## elpasolite-type Cs2KAgF6
WC results
volume: 19.4 Å³ per atom
experiment: volume 19.31 Å³/atom (diffraction)

## InGaN2 (space group P3m1, trigonal), (0001) in-plane biaxial strain of -2.4%
PBEsol results
energy relative to the unstrained cell: 15.39 meV/atom
mean in-plane stress, positive in tension: -7.807 GPa

## CuAlO2 (space group P3m1)
SevenNet-0 (machine-learned potential) results
remark: without LO-TO splitting
highest zone-center phonon: 818 cm⁻¹
experiment: CuAlO2 (rhombohedral delafossite, R-3m): highest zone-centre phonon 767.2 cm⁻¹ (Raman spectroscopy)

## β-CoAl
MACE-MPA-0 (machine-learned potential) results
shear modulus (Hill average): 116.0 GPa
Young's modulus (Hill average): 289.1 GPa
elastic constant C11: 307.1 GPa
elastic constant C12: 130.8 GPa
elastic constant C44: 139.5 GPa
Poisson's ratio (Hill average): 0.246
experiment: Young's modulus 300 GPa

## Hf3Co3GeSi2 (space group P-6, hexagonal)
SevenNet-l3i5 (machine-learned potential) results
formation energy: -0.78 eV per atom

## ZrTiSi2 (space group P-6m2)
r2SCAN results
calculated band gap: 0.00 eV

## WCo2 (space group P-3m1)
LDA results
density: 14.25 g/cm³
mean distance to the nearest neighbour: 2.429 Å
lattice constant a: 4.007 Å
lattice constant c: 2.529 Å
mean distance from the Co site to its 8 nearest neighbours: 2.495 Å

## Li2NiCo3O8 (space group R3m, rhombohedral), P = 4.5 GPa
PBE results
magnetic moment: 0.07 μB per atom

## SbVS4 (space group P-6m2, hexagonal)
LDA results
density of states within about 0.2 eV of the Fermi level: 0.685 states/eV per atom
spin polarisation near the Fermi level: -21.12 %
largest spin moment on one atom: 0.464 μB

## CdGeO2 (space group P4/nmm, tetragonal), using the CdSnO2 cell parameters
LDA results
electron effective mass: 0.59 electron masses

## Li3AgCr2O6 (space group C2/m, monoclinic)
PBE+U results
formation energy: -1.90 eV per atom

## K2PtCl4 (space group P4/mmm, tetragonal)
PBEsol results
lowest optical phonon at the zone centre (negative if imaginary): 80.00 cm⁻¹